Computed values

AlGaCu2O4 (P-3m1, #164), neutral antisite copper on the gallium sublattice, (0001)-oriented, in-plane biaxial strain of -1.2%, supercell size 32 atoms by PBE+D3 (remark: doubtful) => net spin moment of the cell 0.109 μB, largest spin moment on one atom 0.055 μB
Ta2Si (I4/mcm) by WC => density of states within about 0.2 eV of the Fermi level 0.571 states/eV per atom
In4Te2SeS (Cm) by HSE06 => calculated smallest direct gap 0.788 eV
m-HfO2(010) surface, 10.4 Å thick film by revPBE => electron affinity 1.1 eV [lab value: HfO2 (phase not stated): electron affinity = 2.5 eV]
NbTaLiKO6 (C2, #5) by SevenNet-l3i5 (machine-learned potential) => formation energy -2.5 eV per atom
Os2BeSi (Fm-3m, #225) by revPBE => density of states within about 0.2 eV of the Fermi level 0.512 states/eV per atom, mean Fermi velocity 7.875 10⁵ m/s
ZnTe by PBE (remark: doubtful) => static dielectric constant 12 [lab value: static permittivity = 10.1 (zincblende, single crystal, clamped)]
rhombohedral GeTe(11-20) surface, 6.3 Å thick film by r2SCAN => ionization potential 5.1 eV
FeCoNi (P2/m), (001) surface, 18.2 Å film by MACE-MPA-0 (machine-learned potential) => surface energy 2.3 J/m²
ordered GeAs0.5P0.5 (Cm, #8) by MACE-MPA-0+D3(BJ) (machine-learned potential) => shear modulus (Hill average) 28.64 GPa, Young's modulus (Hill average) 72.41 GPa, Poisson's ratio (Hill average) 0.264
GaIn2Te3 (P-3m1, #164), tin substitutional on indium, dopant: Sn, 25% by PBEsol => density of states within about 0.4 eV of the Fermi level 0.410 states/eV per atom
Ga2S2Te (I41md, #109) by PBE+D4+U => calculated widest gap near the Fermi level 1.951 eV, calculated gap between filled and empty levels 1.951 eV
Cu, substitutional magnesium, 1 out of 27 by LDA (remark: doubtful: it includes the strain energy of another functional's geometry) => substitution energy -0.1 eV
Nb2Zr (Fmmm, #69) by PBE => volume 20 Å³ per atom
W3V(010) surface (Cmmm, #65), 4.4 Å thick film by r²SCAN+SOC => density of states within about 0.2 eV of the Fermi level 1.177 states/eV per atom
bct Sn(110) surface (I4/mmm, #139), 10.0 Å thick film by LDA (remark: doubtful) => surface energy 0.5 J/m² [lab value: Sn (phase not stated): mean surface energy = 0.68 J/m² (at melting point)]
stishovite (SiO2) (P42/mnm), P substituting for O, under +1% of biaxial strain in the (001) plane, 1 in 16 by HSE06@PBE => calculated gap between filled and empty levels 2.117 eV, net spin moment of the cell 1 μB, largest spin moment on one atom 0.339 μB
TiZrBa2O6 (P4/mmm, #123) by PBEsol => volume 14 Å³ per atom
cubic BAs(110) surface, 8.4 Å thick film by LAK => electron affinity 4.6 eV
BiSbSeTe2 (Pm, #6) by LDA => formation energy -0.2 eV per atom
YLaB4C4 (P4/m, #83) by r2SCAN => density of states within about 0.4 eV of the Fermi level 0.178 states/eV per atom
MnCdTe2(100) surface (Pmn21, #31), 9.2 Å thick film by PBE (remark: not the ground state) => largest spin moment on one atom 4.219 μB
Zn2SiO4-II, neutral interstitial lithium atom, supercell size: 28 atoms by PBEsol (remark: doubtful) => net spin moment of the cell 0.237 μB, largest spin moment on one atom 0.005 μB
FeNaAs(100) surface (P4/nmm, #129), 7.7 Å thick film by WC (remark: doubtful) => work function 3.0 eV [lab value: FeNaAs (P4/nmm): work function = 2.45 eV (on the (001) face, by laser photoemission, on a cleaved crystal)]
Sb2Se2Te (R3m, #160), ultrathin sheet, 1 ML by r²SCAN+D3(BJ) (remark: doubtful) => ionization potential 5.0 eV
PbO, neutral oxygen monovacancy in a sheet, supercell size: 36 atoms by HSE06 => calculated widest gap near the Fermi level 1.743 eV, calculated gap between filled and empty levels 1.655 eV
VTa(100) surface (Cmmm, #65), 9.6 Å thick film by PBEsol (remark: doubtful: it includes the strain energy of another functional's geometry) => surface energy 2.6 J/m²
Lu4S5O(100) surface (C2, #5), 9.8 Å thick film by r2SCAN => calculated band gap 2.9 eV
ordered Ge0.25Si0.75O2 (Cmmm, #65), neutral oxygen monovacancy (site 3 of 3), 24-site supercell, all Δμ = 0 relative to the elemental phases by SevenNet-0+D3(BJ) (machine-learned potential) => formation energy 7.1 eV
V2H (C2/m) by BLYP => density of states within about 0.4 eV of the Fermi level 0.709 states/eV per atom
L12 HfAl3 (Pm-3m), (111) surface, 11.7 Å film by r2SCAN => density of states within about 0.2 eV of the Fermi level 0.282 states/eV per atom
rhombohedral perovskite NbKO3 by PBE => lattice constant a 5.734 Å, lattice constant c 7.059 Å